Computed values

SevenNet-0+D3(BJ) (machine-learned potential) gives Sn3Cd3Cu2O8 (space group C2, no. 5) (remark: doubtful: it relaxed to a cell whose proportions differ from the given one's by over 8%) a bulk modulus of 59 GPa.

PET-OMat-S (machine-learned potential) predicts that Al3AsSb2 (space group P-4m2, no. 115) (remark: without LO-TO splitting) has a top optical phonon of 345 cm⁻¹.

EAM (force field) gives WTa (space group Cmmm, no. 65) a shear modulus (Hill average) of 104.6 GPa, a Young's modulus (Hill average) of 275.0 GPa, an energy relative to the Imma structure of -4.41 meV/atom, a Poisson's ratio (Hill average) of 0.315, a longitudinal speed of sound in a polycrystal of 4.628 km/s and a transverse speed of sound in a polycrystal of 2.406 km/s.

DFT-r2SCAN predicts that B2NP (space group R3m) (+3% biaxial strain in the (0001) plane, other dimensions held) has a computed smallest direct gap of 1.287 eV.

DFT-PBEsol gives PbGe5 (space group P2_1, no. 4) (+1% (001) biaxial strain) a longest distance from Pb to its first shell of neighbours of 2.850 Å and a strain normal to the (001) plane of -0.943 %.

DFT-PBEsol gives M'-TaYO4 (+1% biaxial strain in (100), no Poisson relaxation) a mean distance to the nearest neighbour of 1.984 Å, a shortest distance from Ta to its first shell of neighbours of 1.879 Å and a longest distance from Ta to its first shell of neighbours of 2.197 Å.

SevenNet-0 (machine-learned potential) gives Ag2NiSn (space group Pm) (remark: without LO-TO splitting) a top optical phonon of 200 cm⁻¹.

Stillinger-Weber (force field) gives Zn2CdSSe2 (space group Cm, no. 8) (uniaxially strained by +0.5% along [100]) a volume of 23 Å³ per atom.

DFT-PBE predicts that Sn3Bi2 (space group Pn-3m) (+1.5% uniaxial strain along [111]) has an energy relative to the unstrained cell of 0.040 meV/atom and a uniaxial stress, positive in tension of -0.033 GPa.

DFT (LDA) predicts that monoclinic HfO2 has a volume of 11 Å³ per atom. Experimentally, HfO2 (P21/c) has a volume of 11.53 Å³/atom (diffraction).

rev-vdW-DF2 predicts that GaCuO2 (space group Cmc2_1, no. 36) (-1.5% (001) biaxial strain) has a lattice constant a of 3.177 Å, a lattice constant b of 5.503 Å, a lattice constant c of 11.00 Å, a density of 5.708 g/cm³, a mean distance to the nearest neighbour of 1.903 Å and a shortest distance from O to its first shell of neighbours of 1.824 Å. Experiment gives unstrained GaCuO2 (R-3m) a density of 6.034 g/cm³ (X-ray).

HSE06@PBE predicts that In2Ga3AlN6 (space group P3m1) has a computed smallest direct gap of 1.639 eV.

DFT (LDA) gives SnGaMn6 (space group P-6m2, no. 187) a net moment of 0.9 μB per atom.

HSE06@PBE gives Cd3Be3S5Se (space group P3m1) (-1% uniaxial strain along [0001]) a computed band gap of 2.7 eV.

DFT-r2SCAN gives Pb2SeTe (space group P3m1, no. 156) a computed band gap of 1.3 eV. Experiment gives PbSe0.5Te0.5 (alloy, Fm-3m) a band gap of 0.3 eV (300 K, optical gap).

PW91 predicts that Al2SrB2S7 (space group R32, no. 155) (remark: doubtful) has a hole mass (harmonic mean over directions) of 3.636 m_e.

vdW-DF-cx predicts that 2H-SnS2 (space group P-3m1) (+1.8% shear strain between [1-100] and [0001]) (remark: without LO-TO splitting) has a top optical phonon of 329 cm⁻¹. As measured, unstrained SnS2 (P-3m1) has a highest zone-centre phonon of 339 cm⁻¹ (single crystal, room-temperature far-infrared reflectivity).

HSE06@PBE predicts that Sn2GeSiN4 (space group P2_1, no. 4) (at the lattice parameters of Zn2GeSiN4) has a computed band gap of 0.5 eV.

DFT-PBEsol predicts that brannerite-type ZnV2O6 (space group C2/m) has a hole mass (harmonic mean over directions) of 1.208 m_e.

PET-OMat-S (machine-learned potential) gives Al3P2As (space group Imm2, no. 44) a shear modulus (Hill average) of 44.03 GPa and a Young's modulus (Hill average) of 111.0 GPa.

DFT-PBE predicts that Nb4Ta2C3 (space group P-3m1, no. 164) (uniaxially strained by -1.5% along [1-100]) has a mean transverse strain of 0.436 %.

PBE+SOC predicts that PbPd2La2 (space group P4/mbm, no. 127) has a density of states within about 0.2 eV of the Fermi level of 0.657 states/eV per atom.

HSE06@PBE predicts that a sheet of Sb2S3 (+0.8% biaxial strain in its plane) has an ionization potential of 6.2 eV.

PBE+D3 predicts that Ag2Li2SeTe (space group P4mm, no. 99) has a hole mass (harmonic mean over directions) of 0.344 m_e, a shear modulus (Hill average) of 12.74 GPa, a Young's modulus (Hill average) of 34.26 GPa, an elastic constant C11 of 70.33 GPa and an elastic constant C12 of 20.46 GPa.